[r2SCAN meta-GGA] Cs2S2O6 (cesium dithionate) in P63mc, no. 186: volume = 20.4 A^3/atom; vs experiment: volume = 20.19 Å³/atom (diffraction)